Within r2SCAN+rVV10, InZnAsTe in Pmm2 is found to have a bulk elastic modulus of 55 GPa.
Within hybrid DFT (HSE06), Sr6YCrB6O18 in R-3 (remark: the magnetic order is undecided) is found to have a highest magnetic moment on any atom of 2.46 μB, a magnetisation μ0M of 0.09 T and an energy advantage of parallel spin alignment over the best alternative arrangement of 0.0 meV per magnetic atom.
HgXe7I8F56 in C2/m was studied in hybrid DFT (HSE06), where its calculated energy gap equals 4.85 eV.
Hf2Ge in Pnma was studied in DFT (r2SCAN), where its calculated energy gap equals 0.00 eV. When Hf2Ge (I4/mcm) is measured, the band gap is 0 eV (metallic, no gap).
CuC32N8F16 in P-1 was studied in DFT (r2SCAN), where its atomic volume equals 12.6 Å3/atom. As measured, it has a volume of 11.89 Å³/atom (173 K, diffraction).
CdSr3O4 in Pm-3m was studied in HSE06 with spin-orbit coupling where it matters, over all directions, where its electron effective mass m* equals 0.24 m₀.
MoHfN(001) surface in P4/nmm was studied in DFT (r2SCAN), where its surface energy equals 1.57 J/m2.
Within r2SCAN+rVV10, barium tungstate-II is found to have a bulk elastic modulus of 80 GPa. As measured, BaWO4 (scheelite, I41/a) has a bulk modulus of 57 GPa (powder x-ray diffraction under pressure).
Within RPBE, Zr3InN2(10-10) surface in P63/mmc is found to have an Ead of O using RPBE of -1.87 eV.
Hf2ZrInN in Cmcm was studied in DFT (r2SCAN), where its atomic volume equals 17.9 Å3/atom.
Within DFT (r2SCAN), SnSc3O(201) surface in P4/mbm is found to have a surface energy of 1.11 J/m2.
Zn2RhCe(111) surface in Cmcm was studied in DFT (r2SCAN), where its surface energy equals 1.26 J/m2.